With r2SCAN, we obtain for Th6Ni5Bi8 (I-4) a mass per unit volume of 11.91 g/cc, a decomposition energy (negative if stable) of -2 meV/atom and a cohesion energy of 4.80 eV/atom. Experimentally, Ba2SiO4 (Pnma) has a highest zone-centre phonon of 910 cm⁻¹ (powder, Raman). With r2SCAN0, we obtain for cubic Ba2SiO4 (I-43d) (remark: without LO-TO splitting) a maximum zone-center phonon frequency (no LO-TO splitting) of 955 1/cm. Calculations on Nb4C3Br2 (P-3m1) (spin-orbit: if heavy) with anisotropic Eliashberg theory in r2SCAN yield a Tc (anisotropic Eliashberg, r2SCAN, any SOC correction included) of 5.4 K. With phonons alone in r2SCAN, at 300 K, we obtain for cubic ScRh2In (Fm-3m) (spin-orbit: if heavy) a phonon contribution to the electrical resistivity at 300 K of 8.64 μΩ cm and a r2SCAN electron mean free path at 300 K, including any spin-orbit correction of 40.3 nm.